DFT results

trigonal KNaCu2Se2 (P-3m1, No. 164) (under biaxial strain of -1% in the (0001) plane) was studied in PBEsol, where its atomic volume equals 21.3 Å³/atom.
Within PBEsol+DMFT, MnCo (Pm-3m) (+1.2% biaxial strain in the (110) plane) is found to have a max. long-lived d moment (PM state) of 3.276 Bohr magnetons and a maximum instantaneous local moment of a d shell of 3.498 Bohr magnetons.
Within MACE-MPA-0 (machine-learned potential), hexagonal ZrPtGe (P-62m, No. 189) is found to have an atomic volume of 17.5 Å³/atom. Measurements on ZrPtGe (Pnma) find a volume of 16.91 Å³/atom (295 K, diffraction).
rhombohedral In3Al2P4As (R3m, No. 160) was studied in HSE06, where its computed minimum direct band gap equals 1.904 eV and its hole conductivity effective mass (directional harmonic mean) equals 0.255 m_e.